## TaAs2 in P-1
r2SCAN results
volume: 18.1 Å³ per atom

## RhTa5 in #12
r2SCAN results
volume: 17.2 Å³ per atom

## SnGeCO6 in #149
r2SCAN results
volume: 9.0 Å³ per atom

## rock-salt NaBr
TM results
volume: 25.2 Å³ per atom
experiment: volume 26.65 Å³/atom (305 K, diffraction)

## Pb4SSeTe2 in #25
LDA results
volume: 29.5 Å³ per atom

## SnGaTi4 in #187, -4.5% biaxial strain in the (11-20) plane
mBEEF results
volume: 15.9 Å³ per atom

## Zr6HfAl in P-6m2
optB88-vdW results
volume: 22.0 Å³ per atom

## Sb4O4TeS in #65
r2SCAN results
volume: 17.5 Å³ per atom

## GaInBa6O10 in #121
HSE06 results
volume: 17.7 Å³ per atom

## Cu3SrBaO5 in #38
LDA results
volume: 13.5 Å³ per atom

## Ag3Fe3O4 in #166
PET-OMat-S (machine-learned potential) results
remark: not the ground state
volume: 17.5 Å³ per atom

## Y2LaC3O9F3 in #38
LDA results
volume: 10.9 Å³ per atom

## BaCN2 in #166, -0.5% biaxial strain in the (0001) plane
PBEsol results
volume: 19.9 Å³ per atom

## CuSrBa in #107
HSE06 results
volume: 39.3 Å³ per atom

## BiFeLa3 in #160
r2SCAN results
volume: 29.3 Å³ per atom

## Sc2ZrN3 in Immm
HSE06 results
volume: 11.5 Å³ per atom

## Ti2Hf2O in #123, +2% uniaxial strain along [110]
PET-OMAD-S (machine-learned potential) results
volume: 15.8 Å³ per atom

## Ni2YbSi2 in #139
r2SCAN results
volume: 14.7 Å³ per atom

## Cu3Au-type Ni3Pt, -1% biaxial strain in the (110) plane
PBEsol results
volume: 11.5 Å³ per atom

## Cd2MgBeTe4 in #8
r2SCAN results
volume: 31.5 Å³ per atom

## Li4KNBr2 in #166
r2SCAN results
volume: 18.2 Å³ per atom

## Ge3Si5 in #115, +3.6% biaxial strain in the (110) plane
PBEsol results
volume: 21.8 Å³ per atom

## TlCdPSe in #160
WC results
volume: 28.1 Å³ per atom

## InZr4B2S in #187
SevenNet-0 (machine-learned potential) results
volume: 17.9 Å³ per atom